{"formula": "zinc-blende tin carbide", "sg": "F-43m, #216", "xc": "PBEsol", "vL (polycrystal) [km/s]": 6.085, "S-wave velocity of the polycrystalline material [km/s]": 3.596, "Debye temperature (elastic) [K]": 471.2}
{"formula": "cubic boron antimonide (BSb)", "sg": "F-43m, #216", "xc": "PBEsol", "vL (polycrystal) [km/s]": 5.994, "S-wave velocity of the polycrystalline material [km/s]": 3.753, "Debye temperature (elastic) [K]": 471.1}
{"formula": "cubic Al₄As₃P", "sg": "P-43m, #215", "xc": "GFN1-xTB (tight binding)", "vL (polycrystal) [km/s]": 5.581, "S-wave velocity of the polycrystalline material [km/s]": 2.949, "Debye temperature (elastic) [K]": 352.7}
{"formula": "cubic antiperovskite Ca3GeO", "sg": "Pm-3m", "xc": "PBEsol", "remark": "doubtful", "vL (polycrystal) [km/s]": 6.248, "S-wave velocity of the polycrystalline material [km/s]": 3.908, "Debye temperature (elastic) [K]": 468.6}
{"formula": "monoclinic SnSi₂Ge₃C₆", "sg": "Cm, #8", "xc": "PET-OMAD-S (machine-learned potential)", "vL (polycrystal) [km/s]": 8.119, "S-wave velocity of the polycrystalline material [km/s]": 4.955, "Debye temperature (elastic) [K]": 711.7}
{"formula": "monoclinic GaAl₃SbAs₃", "sg": "Pm, #6", "xc": "PBEsol", "vL (polycrystal) [km/s]": 5.158, "S-wave velocity of the polycrystalline material [km/s]": 2.891, "Debye temperature (elastic) [K]": 330.5}
{"formula": "fcc platinum", "xc": "PET-OMat-S (machine-learned potential)", "vL (polycrystal) [km/s]": 3.879, "S-wave velocity of the polycrystalline material [km/s]": 1.491, "Debye temperature (elastic) [K]": 201.3, "lab value": "longitudinal speed of sound 3.96 km/s (298 K), transverse speed of sound 1.76 km/s, Debye temperature 233 K (approximate value)"}
{"formula": "rhombohedral lutetium aluminum gallium oxide (Lu₂AlGaO₆)", "sg": "R3, #146", "xc": "PBE", "vL (polycrystal) [km/s]": 5.496, "S-wave velocity of the polycrystalline material [km/s]": 3.076, "Debye temperature (elastic) [K]": 457.2}